| formula | space group | system | functional | volume per atom [A^3/atom] | observed |
|---|---|---|---|---|---|
| CaFe4Sb12 skutterudite | - | - | DFT-r2SCAN | 22.9 | - |
| MgNi4O5 | R-3m, #166 | - | r2SCAN+U | 9.2 | - |
| GePdPt | P4/nmm, #129 | - | DFT-r2SCAN | 15.9 | - |
| KNiTe3 | P63/mmc, #194 | - | r2SCAN+rVV10 | 30.2 | - |
| Ir5Mn3Nb2 | P4/m, #83 | - | DFT-PBE | 14.6 | - |
| CoThI5Br | P-1 | - | r2SCAN+U | 42.2 | - |
| B6OsW | Imm2, #44 | - | DFT-PBE | 8.6 | - |
| Cr2H4Zr | I41/a, #88 | NSP calculation | DFT-r2SCAN | 7.7 | - |
| Ca2GdMg2 | I4/mmm, #139 | - | DFT-PBE | 32.2 | - |
| CsK2Pt2Rb | P-3m1, #164 | - | r2SCAN+rVV10 | 31.3 | - |
| Fe2P2SiTi4 | Amm2, #38 | - | DFT-PBE | 13.4 | - |
| ThHfTe4 | P2/m | - | r2SCAN+rVV10 | 35.2 | - |
| CaLu4N4O | P4/nmm, #129 | - | DFT-r2SCAN | 13.4 | - |
| CrO2 | R-3m, #166 | - | r2SCAN+U | 10.9 | CrO2 (P42/mnm): volume 9.50 Å³/atom (diffraction) |
| B4MoV | P21/m, #11 | - | DFT-r2SCAN | 8.7 | - |
| stannite Cu2Se4SiZn | - | - | HSE06+D3 | 20.5 | - |